Simulation summary

When orthorhombic perovskite strontium stannate [Pnma] is calculated with r2SCAN, the volume is 13 Å³/atom. In experiments on it, the volume is 13.13 Å³/atom (diffraction).
We ran r²SCAN+rVV10 on 3R-MoTe2 [R3m] and found that its volume is 26 Å³/atom. When MoTe2 (P63/mmc) is measured, the volume is 24.96 Å³/atom (diffraction).
We ran r²SCAN+rVV10 on OsV2N6H6 [P63/mcm] and found that its magnetic moment is 0.0 μB/atom.
We ran a learned potential, quasi-harmonic to first order, on a structure that the potential relaxed and DFT didn't on CdCaCs2F6 [Fm-3m] and found that its mean linear thermal expansion at 300 K by a learned potential is 14.4 10⁻⁶/K, its mean linear thermal expansion from 300 to 1000 K by a learned potential is 15.6 10⁻⁶/K, its mean Grüneisen parameter at 300 K by a learned potential is 1.24, its thermal pressure coefficient at 300 K by a learned potential is 2.62 MPa/K, its thermal expansion along a at 300 K by a learned potential is 14.4 10⁻⁶/K and its thermal expansion along b at 300 K by a learned potential is 14.4 10⁻⁶/K.
When wurtzite GaSb [P63mc] (temperature: 900, carriers: electrons, doping: 19) is calculated with r2SCAN, the share of polar phonons in the pure crystal's scattering of electrons at 900 K is 59 %, the rate at which polar phonons scatter electrons in the pure crystal at 900 K is 11.4 per ps, the conductivity with 10¹⁹ electrons per cm³ at 900 K by AMSET is 798 S/cm, the electrons' deformation potential is 8.3 eV and the electronic permittivity, as AMSET was given it is 14.3.
When the (11-20) surface plane of AlFeO3 [R3c] is calculated with r²SCAN+U, the surface energy is 1.8 J/m2.
When SnPtS [Pca2_1] is calculated with r²SCAN+rVV10, the magnetic moment is 0.0 μB/atom.
When TiCaBaO4 [P2_1/c] is calculated with r2SCAN, the formation energy is -3.3 eV/atom.
When magnesium molybdate [P2_1/c] (temperature: 300) is calculated with Boltzmann equation in PET-MAD, on a structure that the potential relaxed and DFT didn't, the mean width of the phonons, as a share of their frequency, at 300 K by the Boltzmann equation in a learned potential is 8.52 %.
We ran r²SCAN+rVV10 on trifluoramine oxide [P2_1/c] and found that its calculated band gap is 6.0 eV.
When the (010) surface of Zn2I5Cl [Pmma] is calculated with r2SCAN, the surface energy is 0.0 J/m2.
When AlZnAsS [R3m] is calculated with r2SCAN, the density is 3.89 g/cm³, the energy above competing phases is 3 meV/atom and the cohesive energy is 3.52 eV/atom.
We ran r2SCAN on the (110) surface plane of NiSmBC [P4/nmm] (spin polarization neglected) and found that its work function is 3.4 eV.
When the (101) surface plane of ordered Sc3Ru4In0.8Ga0.2 [I4/m] is calculated with r2SCAN, the surface energy is 1.9 J/m2.
When CoTe5 [P-3m1] is calculated with r²SCAN+rVV10, the shear modulus is 15 GPa and the Young's modulus is 40 GPa.
When monoclinic aluminum niobate is calculated with r²SCAN, quasi-harmonic to first order, the thermal expansion along c at 300 K by r2SCAN is 4.8 10⁻⁶/K.